CuGaSSe (space group No. 25); GGA-PBE; V/N 21 Å^3/atom
Pd₆GeSi₂ (space group No. 174); SevenNet-0 (machine-learned potential); V/N 15 Å^3/atom
barium nickel fluoride (BaNiF₄) (space group No. 36); MACE-MPA-0 (machine-learned potential); V/N 16 Å^3/atom [measured: volume 14.59 Å³/atom (296 K, diffraction)]
lithium hydride (LiH) (space group No. 225), uniaxial strain ε = +0.8% along [111]; GGA-PBEsol; computed band gap 2.7 eV
In8N7Sb (space group Cm); GGA-PBE (remark: doubtful: the k-mesh, or the interpolation on it, may be too coarse); density ρ 6.579 g/cc; mean distance to the closest neighbouring atom 2.226 angstrom; unit-cell edge length a 25.25 angstrom; lattice parameter b 3.636 angstrom; c-axis lattice parameter 6.470 angstrom; conventional unit cell angle β 104.6 degrees
ordered MgSe₀.₂Te₀.₈ (space group No. 82); PET-OMat-S+D3(BJ) (machine-learned potential); elastic tensor component C44 16.31 GPa
WMo₃S₅Se₃ (space group No. 6), +3% strain along the [010] axis, no transverse cell relaxation; PBE+D3(BJ); εs 13
CSnO₄ (space group No. 166), 8 GPa; DFT-LDA; V/N 15 Å^3/atom
magnesium zinc aluminum oxide (MgZnAl₄O₈) (space group No. 8); r²SCAN; unit-cell edge length a 16.93 angstrom; lattice parameter b 3.059 angstrom; c-axis lattice parameter 5.285 angstrom; density ρ 3.974 g/cc; mean distance to the closest neighbouring atom 1.889 angstrom; conventional unit cell angle β 96.03 degrees
GeSiO4 (space group I-4m2); GGA-PBE; formation enthalpy -1.9 eV/atom
Ga6PAs4Sb (space group R3); PBE+D3 (remark: doubtful: it includes the strain energy of another functional's geometry); formation enthalpy -0.3 eV/atom
CoNiGeSi (space group No. 26), uniaxial strain ε = -3% along [100]; GGA-PBEsol; V/N 12 Å^3/atom
intermetallic AuAg₂CuIn₁₂ (space group No. 25), biaxial ε∥ = -0.8%, (100) plane; r²SCAN (remark: doubtful); strain energy per atom 0.716 meV/atom
hafnium ruthenium nitride (HfRu₂N₃) (space group No. 164); r²SCAN (remark: doubtful); formation enthalpy -0.4 eV/atom
FeO2 (space group Fd-3m); GGA-PBE; net magnetic moment μ 0.7 μ_B/atom
cubic Laves phase SrAl₂; GGA-PBE; vL (polycrystal) 5.446 km/s; S-wave velocity of the polycrystalline material 3.369 km/s; θD from elastic constants 385.0 K
gallium aluminum phosphide (Ga₅AlP₆) (space group No. 6); GGA-PBEsol; computed band gap 1.5 eV
nickel oxide (NiO) (space group No. 131), uniaxial strain ε = -2% along [100]; GGA-PBEsol; strain energy per atom 2.960 meV/atom; uniaxial stress σ (positive in tension) -4.702 GPa
Sc2In3AlN6 (space group Fmmm); SevenNet-l3i5 (machine-learned potential); V/N 12 Å^3/atom
cobalt platinum silicide (CoPtSi₄) (space group No. 166); PET-OMat-S (machine-learned potential) (remark: without LO-TO splitting); top zone-centre optical mode 388 cm^-1
strontium hafnium zirconium oxide (Sr₂HfZrO₆) (space group No. 25); GGA-PBEsol; formation enthalpy -3.4 eV/atom
Mo₄GaCP₂ (space group No. 164); GGA-PBE; density of electronic states g(E) within roughly 0.2 eV on either side of the Fermi level 0.670 states/eV per atom
tetragonal BaO₂ (space group No. 139); HSE; computed direct band gap 3.754 eV
Mg₅S₃SeTe (space group No. 44); r²SCAN; me* 0.28 m_e
PtMn (space group P4/mmm); SevenNet-l3i5 (machine-learned potential) (remark: not the ground state); G_Hill 49.99 GPa; Young's modulus E in the Hill approximation 138.3 GPa; elastic tensor component C11 223.3 GPa; elastic tensor component C12 161.9 GPa; elastic tensor component C13 198.5 GPa; elastic tensor component C33 259.6 GPa
ordered BiTe₀.₂₅Se₀.₇₅ (space group No. 166), +2% biaxial strain in (0001), no Poisson relaxation; DFT-LDA; density of electronic states g(E) within roughly 0.2 eV on either side of the Fermi level 0.559 states/eV per atom; strain energy per atom 11.22 meV/atom; mean in-plane stress σ∥ (positive = tensile) 3.035 GPa
intermetallic YTl₃ (space group No. 221), cell parameters taken from YIn₃; GGA-PBEsol; mean distance to the closest neighbouring atom 3.229 angstrom; mean distance between the thallium site and the 12 closest atoms 3.229 angstrom
PbSnS2 (space group R-3m), on the lattice of PbSnSe2; r²SCAN; lowest optical-branch frequency at the BZ center (negative for an imaginary mode) -106.4 cm^-1
intermetallic Fe₆GaSn (space group No. 187); r²SCAN (remark: doubtful: it includes the strain energy of another functional's geometry); formation enthalpy 0.0 eV/atom
In5PAs4 (space group I-4), +1% biaxial strain in the (001) plane; r2SCAN+D3(BJ)-ATM; strain energy per atom 1.384 meV/atom; mean in-plane stress σ∥ (positive = tensile) 0.796 GPa
Hf2MoMnAl2 (space group Amm2), +1% biaxial strain in the (010) plane; GGA-PBE; density of electronic states g(E) within roughly 0.4 eV on either side of the Fermi level 0.841 states/eV per atom; DOS spin polarization near EF -3.41 %; maximum site-projected spin moment 2.543 μ_B; strain energy per atom 2.684 meV/atom; mean in-plane stress σ∥ (positive = tensile) 2.605 GPa
orthorhombic perovskite YScO₃; GGA-PBE; longest center-to-vertex distance in the O coordination polyhedron 2.554 angstrom